B2 CoGa(1 1 0) (Pm-3m), outermost layer CoGa, subsurface CoGa
functional: r²SCAN
WF: 4.85 eV

Sc2BiSe (R-3m), (10-14) surface, ending in Sc over BiSe
functional: r²SCAN
isotropic surface stress f (tensile positive): 1.8 N/m

Au2O(SeO3)2 (Pba2), substitutional Cl impurity at the O site (Cl_{O}), site 2a at 0 0 0.69, in equilibrium with the phases into which the crystal would decompose
functional: r²SCAN+rVV10 with HSE06 band edges
formation energy at the VBM for charge state +1: -0.47 eV
formation energy at the VBM for charge state 0: 1.43 eV
formation energy at the VBM for charge state -1: 3.83 eV
formation energy at the VBM for charge state -2: 7.43 eV

RbZn2(HPO4)(PO4) (P-1), native Rb interstitial (Rb_{i}), in the growth that favours it most
functional: r²SCAN with HSE06 band edges
remark: further charges may be stable
formation energy at the VBM for charge state +1: -1.65 eV
formation energy at the VBM for charge state 0: 3.20 eV

BaSn(PO4)2 (C2/m), (100) surface, ending in O over O
functional: r²SCAN
out-of-plane displacement of outer oxygen atoms (positive away from the slab centre): 0.10 Å

TiCuBi (Pmma)
functional: r²SCAN+rVV10
DOS(E_F) (with SOC): 0.53 per eV per atom

lanthanum chromite (LaCrO3) (Pnma), (0 0 1) surface, outermost layer 2 O, subsurface O
functional: r²SCAN+U
filled surface-state level above E_v: 0.12 eV
depth of empty surface states below the conduction band minimum: 0.68 eV
isotropic surface stress f (tensile positive): 1.0 N/m

silver thioarsenate (Ag3AsS4) (I-42m), (0 0 1) surface, outermost layer half a plane of Ag, subsurface 2 S
functional: r²SCAN
surface formation energy: 0.26 J m-2

La5Bi2O12(1 0 0) (C2/m), outermost layer 2 O, subsurface 2 O and 2 La
functional: r²SCAN
WF: 5.93 eV

neodymium oxyselenide (Nd2O2Se) (P-3m1)
functional: r²SCAN
atomic volume: 19.6 A^3/atom
experiment: volume 19.12 Å³/atom (diffraction)

TiW7(1 0 0) (Im-3m), outermost layer TiW3, subsurface 4 W
functional: r²SCAN
WF: 3.92 eV

Rh2B(0 0 1) (Pnma), outermost layer Rh, subsurface RhB
functional: r²SCAN
WF: 4.79 eV

bixbyite indium oxide, diffusion of O-site Cl via O vacancies, 3+ charge state
functional: HSE06
3D migration barrier: 2.00 eV

RbDyS2 (R-3m), substitutional Mg impurity at the Dy site (Mg_{Dy})
functional: HSE06
remark: 4f levels left out
(+/−) charge transition level above the VBM: 0.63 eV
(+/−) charge transition level below the CBM: 2.57 eV

BaP3 (C2/m), Si on P's site, site 4i at 0.41 0 0.02, in the growth that favours it most
functional: r²SCAN+rVV10 with HSE06 band edges
formation energy at the VBM for charge state +1: 0.71 eV
formation energy at the VBM for charge state 0: 1.22 eV
formation energy at the VBM for charge state -1: 1.83 eV

rock-salt cadmium sulfide (Fm-3m), antisite Cd on the S sublattice (Cd_{S})
functional: HSE06
(2+/+) charge transition level above the VBM: 1.22 eV
(2+/+) charge transition level below the CBM: 0.01 eV
(+/0) charge transition level above the VBM: 1.24 eV
donor ionization energy (+/0): 0.00 eV

Ba3Si2As4 (C2/c), substitutional Sn impurity at the As site (Sn_{As}), site 8f at 0.25 0.2 0.29
functional: HSE06
(3+/+) charge transition level above the VBM: 0.17 eV
(3+/+) charge transition level below the CBM: 1.15 eV
(+/0) charge transition level above the VBM: 0.53 eV
donor ionization energy (+/0): 0.79 eV
acceptor ionization energy (0/−): 1.01 eV
(0/−) charge transition level below the CBM: 0.31 eV

ZrSe2I2 (C2/m)
functional: r²SCAN+rVV10
layer exfoliation energy: 13.0 meV Å⁻²
exfoliation energy: 60 meV per atom
ionization potential (IP) of the isolated layer: 6.08 eV

Ba3(VO)2(PO4)4 (P-1), interstitial V
functional: HSE06
remark: further charges may be stable
(2+/+) charge transition level above the VBM: 2.20 eV
(2+/+) charge transition level below the CBM: 1.02 eV

Mg3ZnSe4 (P-43m), Al on Mg's site
functional: r²SCAN+rVV10 with HSE06 band edges
(+/0) charge transition level above the VBM: 3.20 eV
donor ionization energy (+/0): 0.05 eV

CaAl4 (I4/mmm), (101) surface, ending in half a plane of Ca over Al
functional: r²SCAN
isotropic surface stress f (tensile positive): 0.6 N/m

YBi(AsO4)2 (I-4m2), (110) surface, ending in 2 O over BiAs, from the bulk band edges
functional: HSE06
valence band maximum below the vacuum level: 8.31 eV

lithiowodginite (LiTa3O8), substitutional Ti impurity at the Ta site (Ti_{Ta}), site 8f at 0.24 0.09 0.75, in the growth that favours it most
functional: r²SCAN with HSE06 band edges
formation energy at the VBM for charge state +3: -0.89 eV
formation energy at the VBM for charge state +2: -0.13 eV
formation energy at the VBM for charge state +1: 0.63 eV
formation energy at the VBM for charge state 0: 1.94 eV
formation energy at the VBM for charge state -1: 2.94 eV
formation energy at the VBM for charge state -2: 7.67 eV

KMo2O2Cl7(0 1 0) (C2/c), outermost layer KCl3, subsurface 2 Cl and O2Cl2
functional: r²SCAN+U+rVV10
atom-projected moment m of the Mo atoms closest to the surface: 0.40 μB

rhombohedral K2Sn2O3(01-12), outermost layer half a plane of K2O, subsurface Sn2O2, from the bulk band edges
functional: r²SCAN
electron affinity (EA): 1.15 eV

WCoP (Pnma), neutral W vacancy (V_{W}), W-rich
functional: r²SCAN
unrelaxed formation energy E_f: 0.41 eV
ΔM_net: 0.0 μB

Ag2BeGeS4 (I-4), antisite Ge on the Be sublattice (Ge_{Be})
functional: HSE06
remark: further charges may be stable
(2+/0) charge transition level above the VBM: 1.32 eV
(2+/0) charge transition level below the CBM: 1.34 eV
(0/2−) charge transition level above the VBM: 2.65 eV
(0/2−) charge transition level below the CBM: 0.01 eV

Sr7Bi3O2(1 0 3) (I4/mmm), outermost layer Sr, subsurface SrO
functional: r²SCAN+rVV10
WF: 2.46 eV

dibarium silicide (Ba2Si) (Pnma), substitutional N impurity at the Si site (N_{Si})
functional: DD-RSH-CAM
remark: further charges may be stable
(+/0) charge transition level above the VBM: 0.18 eV
donor ionization energy (+/0): 0.00 eV

aluminum nitride (AlN), substitutional Ga impurity at the Al site adjacent to a substitutional S impurity at the N site (Ga_{Al}–S_{N})
functional: r²SCAN
(+/0) charge transition level above the VBM: 4.53 eV
acceptor ionization energy (0/−): 4.72 eV

TaCr2(1 0 0) (Fd-3m), outermost layer 2 Cr, subsurface Ta
functional: r²SCAN
WF: 4.05 eV

CuSnIrS4(1 0 3) (Imma), outermost layer 2 S, subsurface Cu, SnIr2 and 2 S, from the bulk band edges
functional: HSE06
electron affinity (EA): 4.10 eV